Simulation summary

[PBE] cubic NaTaO3 (Pm-3m, no. 221): lattice constant a = 3.980 Å, density = 6.634 g/cm³, mean distance to the nearest neighbour = 2.155 Å, mean distance from Ta to its 6 nearest neighbours = 1.990 Å; vs expt.: a = 3.89 Å (E2_1 (perovskite type)); NaTaO3 (Pnma): density 7.127 g/cm³ (single crystal)
[PBEsol] orthorhombic Fe2CoNi (Pmmm, no. 47): lattice constant a = 2.475 Å, lattice constant b = 3.487 Å, lattice constant c = 4.986 Å, density = 8.849 g/cm³, mean distance to the nearest neighbour = 2.472 Å, shortest distance between two atoms = 2.471 Å
[PBEsol] monoclinic In8RuP6As3 (Cm, no. 8), two solute atoms far from each other: lattice constant a = 15.36 Å, lattice constant b = 12.49 Å, lattice constant c = 9.880 Å, shortest distance between the two Ru atoms = 6.565 Å
[PBEsol] rhombohedral NaAsF6 (R-3, no. 148): lattice constant a = 5.381 Å, lattice constant c = 14.25 Å; vs expt.: a = 5.336, c = 13.979 Å (powder XRD)
[PBEsol] trigonal Ta2CrV2N5 (P3m1, no. 156), C atom occupying a N lattice site (C_{N}) (site 4 of 5), 20% C substitution: lattice constant a = 2.830 Å, lattice constant c = 13.53 Å, mean distance from the doped site to its 6 nearest neighbours = 2.133 Å, change in volume per atom = 1.218 %
[PBE] orthorhombic IrSnO4 (Cmmm, no. 65): lattice constant a = 6.638 Å, lattice constant b = 6.662 Å, lattice constant c = 3.231 Å, density = 8.715 g/cm³, mean distance to the nearest neighbour = 2.025 Å, shortest distance between two atoms = 2.010 Å
[r2SCAN] LaNbO4 (I41/a): lattice constant a = 5.403 Å, lattice constant c = 11.61 Å
[PBEsol] trigonal In2GaN3 (P3m1, no. 156), Cd atom occupying a Ga lattice site (CdGa) (site 1 of 2), 1 out of 6: lattice constant a = 3.434 Å, lattice constant c = 16.68 Å, mean distance from the doped site to its 4 nearest neighbours = 2.267 Å, change in volume per atom = 1.325 %
[PBEsol] orthorhombic Nb2O5 (Pmmn, no. 59), Cl atom occupying an O lattice site (ClO) (next to 3 Nb), 5% Cl substitution: lattice constant a = 3.912 Å, lattice constant b = 12.96 Å, lattice constant c = 3.905 Å, mean distance from the doped site to its 3 nearest neighbours = 2.458 Å, change in volume per atom = 1.683 %
[PBE] MgZnO2 (Cmmm): lattice constant a = 7.868 Å, lattice constant b = 7.890 Å, lattice constant c = 3.299 Å
[PBE] rhombohedral PbTiSb2 (R3m, no. 160): lattice constant a = 4.633 Å, lattice constant c = 23.66 Å
[r2SCAN] orthorhombic SiGe7 (Amm2, no. 38), Al atom occupying a Ge lattice site (AlGe) (site 4 of 5), 1 out of 28: lattice constant a = 4.005 Å, lattice constant b = 9.766 Å, lattice constant c = 9.726 Å, mean distance from the doped site to its 4 nearest neighbours = 2.466 Å, change in volume per atom = 0.148 %
[PBEsol] tetragonal Zn4ZrP2As2 (P4/mmm, no. 123), Te atom occupying an As lattice site (TeAs) (4-fold site), 12.5% Te substitution: lattice constant a = 3.942 Å, lattice constant c = 11.30 Å, mean distance from the doped site to its 4 nearest neighbours = 2.905 Å, change in volume per atom = 1.425 %
[PBEsol] rhombohedral In3Ga3PAs5 (R3, no. 146), Si atom occupying an In lattice site (SiIn) (site 3 of 3), 1 out of 12: lattice constant a = 7.116 Å, lattice constant c = 20.29 Å, mean distance from the doped site to its 4 nearest neighbours = 2.384 Å, change in volume per atom = -0.874 %
[PBE] monoclinic Si5C (C2/m, no. 12), Mg atom occupying a Si lattice site (MgSi) (site 1 of 5), 1 out of 20: lattice constant a = 19.16 Å, lattice constant b = 3.504 Å, lattice constant c = 6.339 Å, mean distance from the doped site to its 4 nearest neighbours = 2.633 Å, change in volume per atom = -1.688 %
[PBEsol] cubic KB3H3 (Fm-3m, no. 225), Sr atom occupying a K lattice site (SrK), 1 out of 8: lattice constant a = 8.598 Å, mean distance from the doped site to its 24 nearest neighbours = 3.031 Å, change in volume per atom = -3.583 %